Computed values

| Formula | Space group | Case | experiment | Theory | Remark | Mean atomic volume [Å^3/atom] |
|---|---|---|---|---|---|---|
| Cd2Zn3SeTe4 | Imm2 | - | - | LDA | - | 28.3 |
| B3 BeS | - | - | - | PBEsol | - | 14.2 |
| Cu2SeCl2 | No. 47 | - | - | LDA | - | 21.5 |
| NbW2Mo3 | Cmm2 | +1.5% biaxial strain in the (010) plane | - | r2SCAN | - | 16.4 |
| SnZnTe2 | No. 140 | - | - | PET-OMAD-S (machine-learned potential) | - | 25.7 |
| Ga3AlP3As | Cm | +1% biaxial strain in the (001) plane | - | PBE+D3 | - | 21.5 |
| RuB2 | Fddd | - | RuB2 (Pmmn): volume = 8.97 Å³/atom (diffraction) | PBE | - | 9.0 |
| In4ScAl3N8 | No. 8 | - | - | PET-MAD-S 1.6 (machine-learned potential) | - | 13.3 |
| SrPbP | P-6m2 | - | - | PBEsol | - | 28.6 |
| ScGaAlN3 | I4mm | - | - | SevenNet-0 (machine-learned potential) | - | 10.0 |
| HfMo2WN2 | No. 99 | - | - | PET-OMat-S (machine-learned potential) | - | 12.6 |
| PtNi3Si4 | No. 6 | +3% uniaxial strain along [010] | - | PBE | - | 13.1 |
| ordered TlI0.5Br0.5 | No. 123 | - | - | PBEsol | - | 38.3 |
| NaLaFeTaO6 | No. 216 | - | - | PBEsol | doubtful | 12.0 |
| ordered ZnSe0.75Te0.25 | No. 8 | +2% uniaxial strain along [010] | - | Stillinger-Weber (force field) | - | 24.5 |
| B2 NbRu | No. 221 | - | volume = 16.14 Å³/atom (diffraction) | PBE | - | 16.0 |